Calculated properties

## Cu3 Ir7 Ta30 (space group Pmmm), compare: mixture
DFT-PBEsol results
V_PBEsol: 16.59 Å³/atom
formation energy calculated with the PBEsol functional: -0.304 eV/atom

## N3 O6 Rh1 (space group R3), compare: elements
DFT-PBEsol results
V_PBEsol: 11.45 Å³/atom
formation energy calculated with the PBEsol functional: -0.474 eV/atom

## Cr3 P2 Si1 (space group Pnma), compare: mixture
DFT-PBEsol results
V_PBEsol: 11.96 Å³/atom
formation energy calculated with the PBEsol functional: -0.510 eV/atom
maximum local magnetic moment (PBEsol): 0.00 Bohr magnetons

## Ag1 B3 Zr2 (space group R-3m), compare: mixture
DFT-PBEsol results
V_PBEsol: 12.40 Å³/atom
formation energy calculated with the PBEsol functional: -0.794 eV/atom

## δ-YH2 (space group Fm-3m), compare: elements
DFT-PBEsol results
V_PBEsol: 11.40 Å³/atom
formation energy calculated with the PBEsol functional: -0.791 eV/atom
experiment: volume 12.02 Å³/atom (diffraction), formation enthalpy -221.8 kJ/mol, or -0.7663 eV/atom (cubic, 298 K)

## O6 Ru3 Ti1 (space group R3), compare: mixture
DFT-PBEsol results
V_PBEsol: 10.17 Å³/atom
formation energy calculated with the PBEsol functional: -1.397 eV/atom

## Ca2 S1 Si3 (space group R-3m), compare: mixture
DFT-PBEsol results
V_PBEsol: 21.71 Å³/atom
formation energy calculated with the PBEsol functional: -0.925 eV/atom

## cubic CoSe2, compare: elements
DFT-PBEsol results
V_PBEsol: 15.68 Å³/atom
formation energy calculated with the PBEsol functional: -0.372 eV/atom
maximum local magnetic moment (PBEsol): 0.25 Bohr magnetons
experiment: volume 16.76 Å³/atom (diffraction), formation enthalpy -105.5 kJ/mol (298.15 K, selected mean of calorimetric and electrochemical cell values)